First-principles data

Within MACE-MPA-0 (machine-learned potential), C54-TiSi$_2$ (-3.6% biaxial strain in the (001) plane) is found to have a V/N of 13.2 Å³/atom. In experiments on unstrained TiSi2 (Fddd), the volume is 14.14 Å³/atom (diffraction).

Within PBEsol, HfZrAsN in R3m, #160 is found to have a V/N of 15.2 Å³/atom.

TiNb2TaC3 in R3m was studied in MACE-MPA-0 (machine-learned potential), where its V/N equals 12.3 Å³/atom.

Within HISS, Nb$_7$Ge in Pm$\bar{3}$, #200 is found to have a V/N of 17.6 Å³/atom.

Fr$_4$ZnAs$_2$ in R$\bar{3}$m, #166 was studied in PBEsol, where its V/N equals 45.4 Å³/atom.

Within optB86b-vdW, Hf$_2$SnS$_2$Se$_4$ in P3m1, #156 (+3% biaxial strain in the (0001) plane) is found to have a V/N of 25.4 Å³/atom.

Within rev-vdW-DF2, CsRbCd$_2$P$_2$ in P4mm, #99 (-0.8% biaxial strain in the (001) plane) is found to have a V/N of 28.8 Å³/atom.

MgPtIn in F$\bar{4}$3m, #216 was studied in r²SCAN+rVV10+SOC, where its V/N equals 20.7 Å³/atom.

Within r2SCAN, Sr$_3$As$_2$O$_8$ in R$\bar{3}$m, #166 is found to have a V/N of 13.9 Å³/atom.

MgYAuGa in F$\bar{4}$3m, #216 (-1% uniaxial strain along [110]) was studied in MACE-MPA-0 (machine-learned potential), where its V/N equals 20.6 Å³/atom.

Within WC, KNaLiVSe4 in I-4 is found to have a V/N of 26.7 Å³/atom.

CrRu$_3$ in Pm$\bar{3}$m, #221 was studied in SevenNet-l3i5 (machine-learned potential), where its V/N equals 13.5 Å³/atom.

Within HSEsol, D019 MoIr$_3$ is found to have a V/N of 13.9 Å³/atom. Experiment gives it a volume of 14.29 Å³/atom (diffraction).

Within rVV10, BeZnI$_2$Br$_2$ in C2, #5 is found to have a V/N of 32.4 Å³/atom.

Within GAM, Zr$_2$CoRh in P4/mmm, #123 is found to have a V/N of 17.4 Å³/atom.

Na$_4$H$_2$O$_2$BrCl in Pm, #6 (-3% uniaxial strain along [010]) was studied in HSE06, where its V/N equals 16.1 Å³/atom.

Sc$_3$CuIn$_3$Si$_2$ in P$\bar{6}$2m, #189 was studied in r2SCAN, where its V/N equals 19.2 Å³/atom.

Within r2SCAN, Mo$_2$SiGe$_3$ in Amm2, #38 is found to have a V/N of 14.6 Å³/atom.

Within MACE-MPA-0 (machine-learned potential), Sc$_3$TiCu$_4$ in P4/mmm, #123 is found to have a V/N of 16.7 Å³/atom.

Within rMS-RPBEl, B20 RhGe in P213 is found to have a V/N of 14.4 Å³/atom. In experiments on RhGe (Pnma), the volume is 15.01 Å³/atom (diffraction).

Within PBEsol, CsBaAs in P4/nmm, #129 is found to have a V/N of 44.2 Å³/atom.

PbHgSSe in P3m1 was studied in r2SCAN, where its V/N equals 28.6 Å³/atom.

Within mBEEF, ScFeO$_3$ in Amm2, #38 (remark: not the ground state) is found to have a V/N of 13.1 Å³/atom.

Within PBEsol, PdAgO$_2$ in Pmna, #53 is found to have a V/N of 13.3 Å³/atom.

Within r2SCAN, Si$_2$CSn in Fmm2, #42 (-1.5% biaxial strain in the (010) plane) is found to have a V/N of 18.3 Å³/atom.

Within PBEsol, SrAu2Zn2 in I4/mmm is found to have a V/N of 20.7 Å³/atom.

Within r2SCAN, Ta2V3C2N3 in P3m1 is found to have a V/N of 9.7 Å³/atom.

Within PBEsol, Cu2SnS3 in Imm2 (+1% biaxial strain in the (001) plane) is found to have a V/N of 19.7 Å³/atom. Measurements on unstrained Cu2SnS3 (Cc) find a volume of 20.11 Å³/atom (diffraction).

Ca$_2$OTe in P4/nmm, #129 was studied in PBEsol, where its V/N equals 22.2 Å³/atom.

Within mBEEF, WC in Cmcm, #63 is found to have a V/N of 11.3 Å³/atom. Experimentally, WC (P-6m2) has a volume of 10.38 Å³/atom (diffraction).

Mg6AgGa2 in P-62m was studied in PBEsol, where its V/N equals 19.5 Å³/atom.

Zr$_2$HgI$_2$Br$_2$ in C2/m, #12 was studied in HISS, where its V/N equals 35.0 Å³/atom.